Q: What does GGA-PBEsol give for NbVN2 (P-6m2)?
A: The volume per atom is 9.6 Å³ per atom.

Task: estimate the GGA-PBEsol result for ScYN2 (R3m).
Answer: volume per atom 16.0 Å³ per atom

Q: What does GGA-PBEsol give for cubic AuZn₂ (Fm3̄m)?
A: The volume per atom is 17.9 Å³ per atom.

Task: estimate the r²SCAN result for trigonal CaZn₂P₂ (P3̄m1).
Answer: volume per atom 19.0 Å³ per atom
As measured, it has a volume of 19.31 Å³/atom (diffraction).